Simulation summary

At the DFT-PBEsol level, Zn2Ga3InO8 (R-3m) shows a cell volume per atom of 10.9 Å³/atom. At the DFT-HSE06 level, As2BeMgP2Sn2 (P1, triclinic) (+2% (001) biaxial strain) shows a cell volume per atom of 23.9 Å³/atom. According to DFT (LDA), AlGaNP (R3m, rhombohedral) (at a pressure of 6 GPa) has a cell volume per atom of 14.5 Å³/atom. At the DFT-PBEsol level, AsIn4N2P (I-4, tetragonal) (-1.5% (001) biaxial strain) shows a cell volume per atom of 20.1 Å³/atom. At the DFT-r2SCAN level, Al3GaP4 (Amm2, orthorhombic) shows a cell volume per atom of 21.5 Å³/atom. According to rev-vdW-DF2, Hf2N2S (P63/mmc, hexagonal) has a cell volume per atom of 14.1 Å³/atom. According to DFT-r2SCAN, InGaS3 (P63/mmc) has a cell volume per atom of 21.2 Å³/atom. At the DFT-PBEsol level, Hg3MgS4 (I-42m, tetragonal) shows a cell volume per atom of 24.7 Å³/atom. At the AM05 level, CdCu4MgO6 (Pmm2, orthorhombic) shows a cell volume per atom of 10.9 Å³/atom. At the PET-OMat-S (machine-learned potential) level, AlBa2MgZn (Cm, monoclinic) shows a cell volume per atom of 33.0 Å³/atom. According to DFT (LDA), L12 titanium trialuminide has a cell volume per atom of 14.9 Å³/atom. At the r²SCAN+D3(BJ) level, CaNaP (F-43m, cubic) shows a cell volume per atom of 25.2 Å³/atom. At the r²SCAN+D3(BJ) level, AlCs2F6Na (Fm-3m, cubic) shows a cell volume per atom of 15.6 Å³/atom. Experiment gives AlCs2F6Na (R-3m) a volume of 16.46 Å³/atom (diffraction). At the DFT (LDA) level, Mg2O6SrTe (R-3, rhombohedral) shows a cell volume per atom of 12.4 Å³/atom. At the vdW-DF3-opt1 level, Al3As2P (I-4m2, tetragonal) shows a cell volume per atom of 22.1 Å³/atom. At the r²SCAN+SOC level, ScZrZn2 (P4/mmm) shows a cell volume per atom of 18.4 Å³/atom. At the MACE-MPA-0 (machine-learned potential) level, CuInSnTe4 (I-4) shows a cell volume per atom of 34.0 Å³/atom. At the DFT (LDA) level, CdNi2Si2 (I4/mmm, tetragonal) shows a cell volume per atom of 13.8 Å³/atom. According to DFT (LDA), Sb2Se2Te (R-3m, rhombohedral) has a cell volume per atom of 27.1 Å³/atom. Experimentally, Sb2Se2Te (R3m) has a volume of 28.79 Å³/atom (diffraction). According to DFT (LDA), Ni5Ti (Cmmm, orthorhombic) (uniaxial [001] strain of -1%) has a cell volume per atom of 10.6 Å³/atom. According to DFT-PBEsol, WPt2 (Cmcm) has a cell volume per atom of 15.0 Å³/atom. At the PET-OMat-S (machine-learned potential) level, In4SSb4Zn (R3m, rhombohedral) shows a cell volume per atom of 33.7 Å³/atom. According to HISS+SOC, AgAuCs2S4Ti (C222, orthorhombic) (at a pressure of 0.5 GPa) has a cell volume per atom of 27.4 Å³/atom. According to DFT-PBEsol, ZrSi2 (zirconium disilicide) (I4/mmm, tetragonal) has a cell volume per atom of 16.1 Å³/atom. As measured, ZrSi2 (Cmcm) has a volume of 16.79 Å³/atom (diffraction). According to optPBE-vdW, Cd2SSe3Zn2 (R3m, rhombohedral) has a cell volume per atom of 26.0 Å³/atom. At the DFT-PBEsol level, NaPt3B (P6/mmm) shows a cell volume per atom of 14.6 Å³/atom. As measured, NaPt3B (P6/mmm) has a volume of 14.67 Å³/atom (diffraction). According to rev-vdW-DF2, AgAlS2 (silver aluminum sulfide) (R-3m, rhombohedral) (-1% (0001) biaxial strain) has a cell volume per atom of 19.3 Å³/atom. In experiments on unstrained AgAlS2 (P3m1), the volume is 18.14 Å³/atom (diffraction). At the HSE06+D3 level, ZrS2 (P63mc) shows a cell volume per atom of 23.5 Å³/atom. At the DFT (LDA) level, S2SeY2 (Immm, orthorhombic) shows a cell volume per atom of 25.7 Å³/atom. According to DFT-r2SCAN, CuS2Sc (P-421m, tetragonal) has a cell volume per atom of 17.7 Å³/atom. Experimentally, CuS2Sc (P3m1) has a volume of 18.40 Å³/atom (diffraction). At the HSE12s level, Na3HgF6 (R3) shows a cell volume per atom of 14.4 Å³/atom. According to DFT-PBEsol, N2NaTa (R-3m, rhombohedral) has a cell volume per atom of 11.8 Å³/atom.